PBEsol gives a neutral Hf antisite on the vanadium site (Hf_V) in Hf2Ti2VN5 (space group R-3m) (40 atoms per supercell) a density of states within about 0.4 eV of the Fermi level of 0.423 states/eV per atom.
Experimentally, NaTaO3 (orthorhombic perovskite, Pnma) has a formation enthalpy of -1378 kJ/mol, or -2.856 eV/atom (powder, 298 K, oxide melt solution calorimetry with thermochemical cycle). PBEsol gives NaTaO3 (space group R3c) a formation energy of -2.70 eV/atom.
r²SCAN+SOC gives Y4ZnSe3 (space group I4/mmm) a density of states within about 0.4 eV of the Fermi level of 0.440 states/eV per atom.
OFR2 gives Se substituting for Br (site 1 of 2) in Tl2ReBr6 (space group C2/m) (1 in 24) (remark: not the ground state; doubtful: it includes the strain energy of another functional's geometry) a substitution energy of 1.31 eV.
LDA gives the (010) surface of RhNi3Si2 (space group Pmc21) (13.8 Å film) a work function of 4.82 eV.
HSE06 predicts that a neutral C interstitial (C_i) in Pd3NiSb8 (space group R-3) (vs. pure elements, 24 atoms/cell) (remark: doubtful: it includes the strain energy of another functional's geometry) has a formation energy of 3.76 eV.
r²SCAN gives Hf4SnC2Se (space group P-6m2) a lattice constant a of 3.387 Å, a lattice constant c of 13.39 Å, a density of 11.68 g/cm³, a mean distance to the nearest neighbour of 2.446 Å and a shortest distance between two atoms of 2.289 Å.
r²SCAN+SOC gives the (100) surface of MgAuCu2 (space group I4/mmm) (thickness t = 7.7 Å) (remark: doubtful: it includes the strain energy of another functional's geometry) a surface energy of 1.29 J/m2.
N12 gives Y5Ga2Ge2 (space group Cm) a density of states within about 0.4 eV of the Fermi level of 0.714 states/eV per atom.
r²SCAN+rVV10 predicts that a Mo substitutional on Si (Mo_Si) in cubic CaSiO3 perovskite (1 out of 8) (remark: doubtful: differences from other cells or methods may come from unequal k-meshes, smearings or other settings) has a largest spin moment on one atom of 1.162 μB.
r²SCAN gives AcHO2 (space group P21) a formation energy of -2.74 eV/atom.
LDA gives the (100) surface of AgCuTeO (space group P4/nmm) (thickness t = 5.6 Å) (remark: doubtful: it includes the strain energy of another functional's geometry) a surface energy of 0.71 J/m2.
r²SCAN+rVV10+SOC predicts that the (11-20) surface of Pb2CdSn2S5 (space group R-3m) (thickness t = 6.1 Å) (remark: doubtful: it includes the strain energy of another functional's geometry) has a surface energy of 0.55 J/m2.
PBEsol gives NbCo2Ni2Ag (space group Imm2) a density of 9.915 g/cm³, a mean distance to the nearest neighbour of 2.469 Å, a lattice constant a of 4.657 Å, a lattice constant b of 4.695 Å, a lattice constant c of 6.680 Å and a mean distance from Co to its 6 nearest neighbours of 2.343 Å.
r²SCAN+D3(BJ) gives an atomically thin sheet of VSnS2Se2 (space group P2/m) (2-layer-thick film) (remark: doubtful: the cells may differ in a second way, such as a distortion that only some of them made, so their differences needn't come from the stated change) a net magnetic moment of 0.17 μB/atom.
PET-OMat-S (machine-learned potential) predicts that SnGe3Se3Te (space group Cm) has a shear modulus (Hill average) of 18.21 GPa, a Young's modulus (Hill average) of 46.08 GPa, a Poisson's ratio (Hill average) of 0.265, a longitudinal speed of sound in a polycrystal of 3.211 km/s, a transverse speed of sound in a polycrystal of 1.815 km/s and an elastic Debye temperature of 202.0 K.
PET-OMat-S (machine-learned potential) gives HfFe4Ge6 (space group I-42m) (remark: without LO-TO splitting) a highest zone-center phonon frequency of 372 cm-1.
PBEsol+D3(BJ) gives BaLaAuTe3 (space group P2_1/m) a calculated widest gap near the Fermi level of 0.405 eV and a calculated gap between filled and empty levels of 0.405 eV.
HISS gives Ti2Au2AlTl (space group P-4m2) a calculated band gap of 0.79 eV.
rev-vdW-DF2 predicts that Ge substituting for In (site 3 of 5) in In5Ga2As2Sb5 (space group Cm) (1 in 15) (remark: doubtful: it includes the strain energy of another functional's geometry) has a substitution energy of 0.62 eV.
r²SCAN+rVV10 gives a P substitutional on C (P_C) (site 1 of 2) in Zr4NiC3 (space group P6_3/mmc) (1 out of 18) a substitution energy of 0.16 eV.
LDA gives Ge substituting for Sn in Y6NiSn2 (space group P-62m) (1 in 6) a density of states within about 0.4 eV of the Fermi level of 1.355 states/eV per atom.
r²SCAN gives Pd6AgAl2 (space group Fmmm) an elastic Debye temperature of 292.6 K.
PBEsol gives an Al substitutional on Ge (Al_Ge) in BaRh3Ge2 (space group P6/mmm) (1 out of 12) a substitution energy of 0.05 eV.